| Compound | Symmetry | Case | measured | Theory | Remark | Computed band gap [eV] |
|---|---|---|---|---|---|---|
| Zr2SnS5Se | #156 | - | - | HSE06+D3(BJ) | - | 1.05 |
| BaRh2GeP | I4mm | - | - | HSE06 | - | 0.00 |
| TiV2MoO6 | #146 | +2.4% (11-20) biaxial strain | - | HSE06 | doubtful | 0.78 |
| zinc-blende CdTe | F-43m | - | band gap = 1.45 eV (bulk) | TPSSh | - | 1.46 |
| 3R-ScCuO2 | - | - | optical gap = 3.88 eV (3-layer polytype, powder, UV-vis absorption spectra) | r2SCAN0 | - | 4.62 |
| Ga2Se2S3 | C2/m | - | - | rVV10 | - | 0.92 |
| SiP | #166 | - | SiP (Cmc21): band gap = 1.71 eV | SCAN+rVV10 | - | 0.66 |
| Lu2S3 | #62 | - | Lu2S3 (R-3c): band gap = 3.44 eV (295 K, optical absorption edge) | PBEsol+D3(BJ) | - | 0.64 |
| Rb2HgSe | #225 | at the lattice parameters of Cs2HgSe | - | r2SCAN | - | 2.16 |
| CaHe2TiF6 | #225 | - | - | HSE06 | - | 7.06 |
| Ca2Ag8ZnHg | #187 | at the lattice parameters of Sr2Ag8ZnHg | - | HSE06 | - | 0.00 |
| CaZr2Ru2 | #139 | - | - | r2SCAN+rVV10 | - | 0.00 |
| CaO | - | -2% (110) biaxial strain | unstrained CaO (Fm-3m): band gap = 7.03 eV | BLYP+D3 | - | 3.63 |
| ScAl3N4 | P3m1 | +1% biaxial strain in the (0001) plane, other dimensions held | - | DD-RSH-CAM | - | 5.07 |
| MgYCu2 | P4/mmm | - | - | HSE03 | - | 0.00 |
| GeSi2 | #74 | [010] axis strained by +1%, remaining dimensions unchanged | - | HSE06 | - | 1.02 |
| Ge | #63 | - | - | N12-SX | - | 0.84 |
| CsGeSbBr6 | #149 | - | - | WC | - | 2.62 |
| Ti4N | Pm-3m | - | - | PBEsol | - | 0.00 |
| Au2CdSiTe4 | I-42m | - | - | HSE12s | - | 0.44 |
| Ti4RhPd | P4/mmm | -1% biaxial strain in the (001) plane | - | PBEsol | - | 0.00 |
| SiGe | #4 | [100] axis strained uniaxially by -2% | Si0.5Ge0.5 (alloy, amorphous): optical gap = 1.43 eV (film, hydrogenated a-Si,Ge:H, about 50 at.% Ge, magnetron sputtered, Tauc plot) | r2SCAN | - | 1.04 |
| La2NiP2 | #139 | +3% (100) biaxial strain | - | MS2 | - | 0.00 |
| HfZrS4 | #10 | [010] axis strained uniaxially by -3% | - | CAM-B3LYP | - | 4.12 |
| LaZr2NbO8 | #82 | - | - | GW (G0W0@r2SCAN) | - | 5.30 |
| InAl2NAs2 | #119 | +1% (001) biaxial strain | - | TPSSh | - | 0.35 |
| Ga2SeI4 | #139 | - | - | HSE06 | - | 1.73 |
| NbMo6 | #166 | - | - | HSE12s | - | 0.00 |
| Bi2OS2 | #12 | - | Bi2OS2 (P4/nmm): optical gap = 0.99 eV (from a Tauc plot that assumes a direct transition, at an unstated temperature, by diffuse reflectance, on a powder) | HSE06+D3(BJ) | - | 1.92 |
| HfZrPtS6 | #8 | - | - | GW (G0W0@HSE06) | - | 2.19 |
| MgCuZn2O4 | #25 | - | - | B1WC | - | 2.29 |
| Ge2SiC | #115 | [110] axis strained uniaxially by +1.5% | - | GFN1-xTB (tight binding) | - | 0.00 |